Simulation summary

Within HSE06, Gd3MoO7 (Pnma, no. 62) is found to have a calculated min. direct gap of 1.67 eV.
Within r2SCAN+rVV10, C18H22N4O8 (P-1, no. 2) is found to have an energy above the convex hull of 232 meV/atom, an atomization energy per atom of 4.80 eV per atom and a mass density of 1.54 g/cc.
Within r²SCAN, Ge3Ir4VY2 (P-4m2, no. 115) is found to have an orbital-resolved DOS at EF for Y 4d (eV⁻¹ per Y atom) of 0.63, an orbital-resolved DOS at EF for V 3d (eV⁻¹ per V atom) of 1.04, an orbital-resolved DOS at EF for Ir 5d (eV⁻¹ per Ir atom) of 0.38, an orbital-resolved DOS at EF for Ge 4s (eV⁻¹ per Ge atom) of 0.039 and an orbital-resolved DOS at EF for Ge 4p (eV⁻¹ per Ge atom) of 0.33.
Within r2SCAN+U+rVV10, F12FeSb2 (P-1, no. 2) is found to have a Bader partial charge averaged over Fe sites of 1.66 e, a Bader partial charge averaged over Sb sites of 3.40 e and a Bader partial charge averaged over F sites of -0.70 e.
Within r²SCAN, Li7P3S11 (P-1, no. 2) is found to have a volume per atom of 20.3 A^3/atom. Experiment gives it a volume of 19.75 Å³/atom (diffraction).
DyGaMn (P-62m, no. 189) was studied in r²SCAN, where its enthalpy of formation equals -0.52 eV per atom.
Within r²SCAN, Dy4Si3S12 (P21/c) is found to have an effective mass of electrons of 2.60 m_0.
Ti5Zr (P-62m, no. 189) was studied in r²SCAN, where its volume per atom equals 18.4 A^3/atom.
AgAl2CaCu2 (Cmmm, no. 65) was studied in r²SCAN, where its NN Cu–Al separation equals 2.49 angstrom, its NN Ag–Al separation equals 2.76 angstrom and its NN Ca–Al separation equals 3.08 angstrom.
Mg2Pd5Pt (Pbam, no. 55) was studied in r²SCAN, where its resistivity–mean free path product along the worst axis equals 10.7 ×10⁻¹⁶ Ω m².
PtSr4 (Cmce, no. 64) was studied in r2SCAN+rVV10, where its free-carrier plasma energy without interband screening equals 2.00 eV, its smallest principal value of unscreened ħω_p equals 1.81 eV, its lowest volume plasmon energy Ep equals 5.10 eV, its −ε1/ε2 at 633 nm equals 0.95, its solar-weighted absorptance of an optically thick sample equals 38 % and its visible light transmittance of a 10 nm film equals 56 %.
Al3CeNi2 (P6/mmm, no. 191) was studied in r²SCAN, where its magnetic moment equals 0.00 Bohr magnetons per atom.
AgCl4NaPb (Imma, no. 74) was studied in r2SCAN+rVV10, where its mean Na Bader volume equals 9.0 Å³, its mean Ag Bader volume equals 24.5 Å³, its mean Pb Bader volume equals 23.9 Å³ and its mean Cl Bader volume equals 32.7 Å³.
Au3Ba2Sn4Zn (P-4m2, no. 115) was studied in r²SCAN, where its electron occupation of the 5p subshell per barium atom equals 6.0, its band center ε_5p − EF of occupied Ba states equals -13.72 eV, its electron occupation of the 5d subshell per gold atom equals 9.7, its band center ε_5d − EF of occupied Au states equals -4.88 eV, its electron occupation of the 3d subshell per zinc atom equals 10 and its band center ε_3d − EF of occupied Zn states equals -7.44 eV.
Within r²SCAN, AgRu5Y6 (Immm, no. 71) is found to have an imaginary part of the interband dielectric function at 3 eV of 10 and an imaginary part of the interband dielectric function at 5 eV of 8.6.
Within r2SCAN+rVV10, C4H10Cl2GaN (P21/c) is found to have a volume per atom of 10.8 A^3/atom.